ordered BaZr₀.₅Ti₀.₅O₃ (P4/mmm, tetragonal), at 16 GPa; PBE+U; calculated smallest direct gap: 2.673 eV
ordered Zr₀.₇₅Ti₀.₂₅O₂ (P4/mmm, tetragonal); PBE; calculated smallest direct gap: 1.524 eV
Al1 Ga1 In1 N3 (P3m1, trigonal), +1.5% biaxial strain in the (0001) plane; PBE; calculated smallest direct gap: 0.654 eV
ordered In₀.₅Al₀.₅P₀.₅Sb₀.₅ (Pmm2, orthorhombic), +2% biaxial strain in the (001) plane; GW (G0W0@PBE); calculated smallest direct gap: 0.659 eV
ordered RbO₃I₀.₅Br₀.₅ (R3m, rhombohedral), +1.5% biaxial strain in the (10-10) plane; PBEsol; calculated smallest direct gap: 3.220 eV
Cd4HgS5 (P63mc); HSE06@PBE; calculated smallest direct gap: 1.569 eV
ordered In₁.₅Ga₀.₅O₃ (R3, rhombohedral), -2.4% biaxial strain in the (0001) plane, other dimensions held; HSE06; calculated smallest direct gap: 3.475 eV
Ag1 La1 S1 Te1 (P2₁/c, monoclinic), -0.8% biaxial strain in the (010) plane; LDA; calculated smallest direct gap: 0.487 eV
orthorhombic lanthanum scandium oxide (Pnma, orthorhombic), +4.5% uniaxial strain along [100], other dimensions held; HSE06; calculated smallest direct gap: 5.706 eV [experiment: unstrained LaScO3 (Pnma): band gap 6.0 eV (onset of optical conductivity)]
Ba2 Ca1 Hf3 O9 (Amm2, orthorhombic), +2.4% uniaxial strain along [100]; HSE06@PBE; calculated smallest direct gap: 5.579 eV
willemite-II trisilicon tetranitride, -1.5% biaxial strain in the (001) plane, other dimensions held; GFN1-xTB (tight binding); calculated smallest direct gap: 4.936 eV [experiment: unstrained Si3N4 (γ, spinel, Fd-3m): band gap 5.05 eV]
GaNbO4 (P-4m2); PBEsol; calculated smallest direct gap: 2.354 eV
K2CuBiBr6 (Fm-3m); HSE06; calculated smallest direct gap: 2.731 eV
Hf3Si3N8 (Imm2), on the lattice of Ge3Si3N8; HSE06; calculated smallest direct gap: 2.474 eV
TiOF₂ (titanyl fluoride) (P4/mmm, tetragonal); PBEsol; calculated smallest direct gap: 2.050 eV
delafossite silver aluminium oxide (R3̄m, rhombohedral); revPBE; calculated smallest direct gap: 2.996 eV